Computed values

We ran PBEsol on Ca$_2$CoNi$_3$ (#12) and found that its atomic volume is 14.7 Å3/atom. When w-indium mononitride (ε$_{biax}$ = +0.75% in the (0001) plane) is calculated with SCAN, the strain energy is 0.956 meV/atom and the mean biaxial stress (tension positive) is 1.742 GPa. We ran TASK on BaSrCl4 (P4/mmm) and found that its calculated smallest valence-to-conduction band gap at the same k-point is 7.556 eV. We ran HSE06+D3 on HfSnS$_4$ (#12) (ε$_{biax}$ = +3% in the (100) plane) and found that its first-shell Sn bond distance (max.) is 2.620 Å and its ε$_{zz}$ (z normal to the (100) plane) is -1.802 %. We ran LDA on Ga$_4$Al$_2$P$_3$As$_3$ (#6) (remark: doubtful: it includes the strain energy of another functional's geometry) and found that its E$_{form}$ is -0.41 eV/atom. When Pd7Cu (Fm-3m) is calculated with EAM (force field), the lowest zone-center optical phonon frequency (negative if imaginary) is 77.64 cm^-1. We ran MACE-MPA-0 (machine-learned potential) on Tl$_4$MnSnF$_{12}$ (#166) (ε$_{biax}$ = -0.5% in the (0001) plane) and found that its strain energy is 0.092 meV/atom and its mean biaxial stress (tension positive) is -0.146 GPa. When La$_5$Ag$_2$Sn (#140) is calculated with PBEsol (remark: without LO-TO splitting), the highest Γ-point phonon frequency is 128 cm^-1. When ScTaS$_4$ (#10) is calculated with LDA (remark: doubtful: it includes the strain energy of another functional's geometry), the E$_{form}$ is -1.44 eV/atom. When W2MoCo3 (Pmm2) is calculated with PBEsol, the atomic volume is 12.8 Å3/atom. We ran HSE06 on Cu4Zn2SnGeSe8 (C2) (at 1.5 GPa) and found that its calculated smallest valence-to-conduction band gap at the same k-point is 1.075 eV. When CoPtCu$_2$Al$_4$ (#99) is calculated with SevenNet-0 (machine-learned potential), the elastic tensor component C$_{44}$ is 31.82 GPa, the Poisson's ratio (Voigt–Reuss–Hill average) is 0.436, the longitudinal wave velocity of the polycrystalline aggregate is 4.606 km s⁻¹, the polycrystalline transverse sound velocity is 1.550 km s⁻¹ and the Θ$_D$ (elastic) is 221.8 K. When auric fluoride (#12) is calculated with rev-vdW-DF2 (remark: doubtful: it relaxed to a cell whose proportions differ from the given one's by over 8%), the onset energy of strong light absorption (abs. coeff. 10/μm) is 4.424 eV, the reflectance R at λ = 589 nm is 11.57 %, the refractive index at 589 nm is 2.006, the 589 nm extinction coefficient is 0.194, the refractive index at 193 nm is 0.810 and the 193 nm extinction coefficient is 0.814. When TiCrNb16 (C2/m) is calculated with PBEsol, the electronic density of states near the Fermi level (within about 0.4 eV) is 1.383 states/eV per atom. When W$_3$Ta$_7$ (#12) (lattice fixed to that of Nb$_3$Ta$_7$) is calculated with r2SCAN, the average distance from each atom to its closest neighbor is 2.834 Å and the average W-site bond length (8 nearest neighbors) is 2.857 Å. When YBiO2Se (Cmcm) is calculated with r2SCAN, the atomic volume is 18.0 Å3/atom. We ran LDA on RhPt$_2$Cu$_4$Ni (#139) (under biaxial strain of -1.5% in the (001) plane, other dimensions fixed) and found that its calculated energy gap is 0.00 eV. We ran PBEsol on a 2D form of S$_{4}$SeTeZr$_{3}$ and found that its IP is 5.73 eV. When CoNi5 (P4/mmm) (+0.5% biaxial strain in the (001) plane) is calculated with PBEsol, the ε$_{zz}$ (z normal to the (001) plane) is -0.552 %. When W (Im-3m) is calculated with PBEsol (remark: doubtful), the atomic volume is 15.7 Å3/atom. Experiment gives it a volume of 15.85 Å³/atom (298 K, diffraction). We ran SevenNet-0+D3(BJ) (machine-learned potential) on Sr$_2$CaNBi (#123) and found that its atomic volume is 26.4 Å3/atom. When CoGa$_2$Al$_6$ (#189) is calculated with MACE-MPA-0 (machine-learned potential), the E$_{form}$ is -0.16 eV/atom. We ran PBEsol on cubic lanthanum iron oxide and found that its net magnetization is 0.54 Bohr magnetons per atom. Experimentally, LaFeO3 (orthorhombic perovskite, Pnma) has a saturation moment per atom of 0.0088 μB (single crystal, in a saturating field, weak ferromagnetic moment of canted antiferromagnet). We ran r2SCAN on Lu$_5$Se$_4$S (#139) (ε$_{biax}$ = -3% in the (001) plane) (remark: doubtful) and found that its strain energy is 26.85 meV/atom.